Computed values

As measured, LiCoO2 (R-3m) has a bulk modulus of 141 GPa (layered rhombohedral (O3), powder, 300 K, high-pressure synchrotron XRD). Calculations on layered LiCoO2 in R-3m, no. 166 with PBEsol yield a bulk modulus of 158 GPa.
As measured, KF (Fm-3m) has a band gap of 10.8 eV. With PBE+D3, we obtain for rock-salt KF a calculated minimum vertical gap between the valence and conduction bands of 6.18 eV.
Experimentally, BaEu2ZnO5 (Pnma) has a volume of 14.48 Å³/atom (diffraction). With PBE0, we obtain for BaEu2ZnO5 in Pnma an atomic volume of 14.4 A^3/atom.
In experiments on CaMoO4 (I41/a), a = 5.24, c = 11.46 Å (H0_4). Calculations on scheelite-type CaMoO4 in I41/a with r2SCAN yield a length of lattice vector a of 5.226 angstrom and a lattice constant c of 11.383 angstrom.
Measurements on MgCO3 (R-3c) find a shear modulus of 68 GPa (Voigt-Reuss-Hill average of ultrasonic constants), a Young's modulus of 169.7 GPa (magnesite), a Poisson's ratio of 0.247 (magnesite), a C11 of 259 GPa (magnesite), a C12 of 75.6 GPa (ultrasonic) and a C13 of 58.8 GPa (magnesite). With vdW-DF3-opt2, we obtain for magnesite (MgCO3) in R-3c, no. 167 an isotropic shear modulus of 68.6 GPa, an isotropic modulus of elasticity E of 171 GPa, a Poisson's ratio (polycrystalline average) of 0.246, a second-order elastic constant C11 of 258 GPa, a second-order elastic constant C12 of 73.5 GPa and a second-order elastic constant C13 of 58.2 GPa.
With revPBE+D3, we obtain for ferroelectric NaNO2 a highest Γ-point phonon frequency including LO-TO splitting of 1319 1/cm.
In experiments on MnB2 (P6/mmm), the ordered moment is 2.6 μB (for Mn, 77 K). Calculations on AlB2-type MnB2 with BLYP yield a spin moment per Mn atom of 2.36 μB.
Experiment gives CuO (C2/c) an ordered moment of 0.68 μB (for Cu, roughly, at a low temperature). Calculations on tenorite (CuO) with r²SCAN+rVV10 yield a spin moment per Cu atom of 0.58 μB.
As measured, CsBi4Te6 (C2/m) has a = 51.92, b = 4.402, c = 14.512 Å (single crystal, 293 K, single-crystal X-ray diffraction, on the paper's own axes). With r²SCAN+D3, we obtain for CsBi4Te6 in C2/m a length of lattice vector a of 52.054 angstrom, a unit-cell parameter b of 4.398 angstrom, a lattice constant c of 14.550 angstrom and a β of 101.15 degrees.
Experimentally, CaMgSiO4 (Pnma) has a bulk modulus of 113 GPa (monticellite, single crystal, pressure derivative assumed 4, static compression XRD). Calculations on CaMgSiO4 olivine with optB86b-vdW yield a bulk modulus of 107 GPa.
Calculations on Rb4Ge(P2S6)2 in C2/c (on the r2SCAN+rVV10 structure) with LC-ωPBE yield a calculated minimum vertical gap between the valence and conduction bands of 8.30 eV.
Experimentally, Ge (Fd-3m) has a bulk modulus of 75 GPa (4-coordinated). With rVV10, we obtain for diamond-cubic Ge in Fd-3m a bulk modulus of 56 GPa.
Experiment gives KBiSe2 (R-3m) a volume of 30.22 Å³/atom (298 K, diffraction). With BEEF-vdW, we obtain for KBiSe2 in R-3m an atomic volume of 32.0 A^3/atom.
In the lab, La2O3 (P-3m1) shows a bulk modulus of 113 GPa (powder, high-pressure equation of state). Calculations on hexagonal La2O3 with HSE06+D3, Reuss's bound, as under hydrostatic pressure yield a bulk modulus of 123 GPa.
Calculations on chromium boride (Cr3B4) in Immm, no. 71 with r²SCAN+D3 (remark: in its own antiferromagnetic order) yield a net magnetic moment μ of 0.00 Bohr magnetons per atom.
In experiments on Zr3Al (Pm-3m), the volume is 21.18 Å³/atom (diffraction). Calculations on Zr3Al in Pm-3m with r²SCAN+D4 yield an atomic volume of 20.9 A^3/atom.
When BaMoO4 (I41/a) is measured, the band gap is 4.43 eV (Urbach fit of absorption edge). With GLLB-SC, we obtain for scheelite-type BaMoO4 in I41/a (on the r2SCAN structure) a calculated band gap Eg of 6.44 eV.
Experimentally, HgIn2Te4 (I-4) has a volume of 33.81 Å³/atom (diffraction). With HSEsol, we obtain for defect chalcopyrite HgIn2Te4 an atomic volume of 34.4 A^3/atom.
As measured, TlCl (Pm-3m) has a band gap of 3.22 eV (indirect). Calculations on CsCl-type TlCl (at the r2SCAN+rVV10 geometry) with evGW0 yield a calculated band gap Eg of 3.80 eV.
As measured, FeB (Pnma) has a formation enthalpy of -71.2 kJ/mol (orthorhombic). With revPBE+D3, we obtain for β-FeB a formation energy per atom of -0.45 eV/atom.
When Cs2SO4 (Pnma) is measured, the volume is 20.13 Å³/atom (diffraction). Calculations on Cs2SO4 in Pnma, no. 62 with BEEF-vdW yield an atomic volume of 22.1 A^3/atom.
With r2SCAN, we obtain for CdSc2S4 in Fd-3m a formation energy per atom of -1.82 eV/atom.
With r2SCAN, we obtain for KOH in P21/c, no. 14 a calculated band gap Eg of 4.54 eV.
In experiments on CdGeP2 (I-42d), the volume is 22.15 Å³/atom (diffraction). Calculations on chalcopyrite CdGeP2 in I-42d with vdW-DF-cx yield an atomic volume of 22.3 A^3/atom.
Calculations on inyoite (CaB3O3(OH)5·4H2O) with optB88-vdW (remark: it relaxed far from the starting structure) yield a bulk modulus of 35 GPa.
In experiments on ZnFe2O4 (Fd-3m), the bulk modulus is 180 GPa (franklinite, spinel, 298 K, isothermal, K' fixed at 4, high-pressure X-ray diffraction). With r²SCAN0, we obtain for normal spinel ZnFe2O4 a bulk modulus of 201 GPa.
In the lab, MoI2 (Cmce) shows a formation enthalpy of -105 kJ/mol. Calculations on molybdenum iodide (MoI2) in Cmce, no. 64 with r²SCAN+D3 yield a formation energy per atom of -0.42 eV/atom.
In experiments on BaSm2ZnO5 (Pnma), the volume is 14.64 Å³/atom (diffraction). Calculations on barium samarium zinc oxide (BaSm2ZnO5) in Pnma, no. 62 with HSE06+D3 yield an atomic volume of 14.1 A^3/atom.
Experimentally, ZrO2 (P21/c) has a bulk modulus of 210 GPa (ZrO2 type, 7-coordinated). With optB88-vdW, we obtain for monoclinic ZrO2 in P21/c, no. 14 a bulk modulus of 172 GPa.
Experiment gives BiTeCl (P63mc) a formation enthalpy of -165.2 kJ/mol (298 K, from decomposition vapour pressure data). With r²SCAN-L, we obtain for BiTeCl in P63mc, no. 186 a formation energy per atom of -0.70 eV/atom.
As measured, NaI (Fm-3m) has a highest zone-centre phonon of 115 cm⁻¹ (film, far-infrared transmission). Calculations on NaI in Fm-3m with MS2 (remark: without LO-TO splitting) yield a highest phonon wavenumber at q = 0 (without LO–TO splitting) of 112 1/cm.
Calculations on Cr2SiO4 in Fddd, no. 70 with HSEsol (remark: in its own antiferromagnetic order) yield a net magnetic moment μ of 0.00 Bohr magnetons per atom.